Simulation summary

With PBEsol, we obtain for In₂Al₂P₃Sb in Amm2, No. 38 (ordered variant in Ima2) a harmonic mean of the directional hole effective masses of 0.182 mₑ, an ω_max(Γ) of the simulation cell of 412.7 cm⁻¹ and a total energy with respect to the Cmm2-ordered phase of 8.645 meV atom⁻¹.

With MACE-MPA-0 (machine-learned potential), we obtain for PtCoSi in F-43m, No. 216 a lowest zone-center optical phonon frequency (negative if imaginary) of 174.5 cm⁻¹.

With PBE, we obtain for a freestanding sheet of VSnS₄ a workfunction of 6.07 eV.

With r2SCAN, we obtain for KYS₂ in R-3m, No. 166 (+3% (0001) biaxial strain) a volume of 26.9 Å³ per atom. In experiments on unstrained KYS2 (R-3m), the volume is 25.54 Å³/atom (293 K, diffraction).

With HSE06, we obtain for a freestanding sheet of PTeSbSe₂ (same cell size and shape as PTeAsSe₂) a calculated minimum direct band gap of 0.765 eV.

Calculations on Pt₂Cu₃ in R-3m, No. 166 (+1% (11-20) biaxial strain) with PBE yield a volume of 13.8 Å³ per atom.

Calculations on NbPtNi in Imm2, No. 44 with PET-OMat-S (machine-learned potential) yield a G_VRH of 84.79 GPa, a Hill-averaged Young's modulus of 224.9 GPa, a Voigt-Reuss-Hill Poisson ratio ν_VRH of 0.326, a longitudinal sound speed in the polycrystalline material of 5.027 km/s, a S-wave velocity of the polycrystalline material of 2.552 km/s and a Debye characteristic temperature from elastic data of 347.3 K.

With PBEsol, we obtain for titanium disulfide (TiS₂) in Fm-3m, No. 225 a volume of 17.2 Å³ per atom. In the lab, TiS2 (C2/m) shows a volume of 39.12 Å³/atom (diffraction).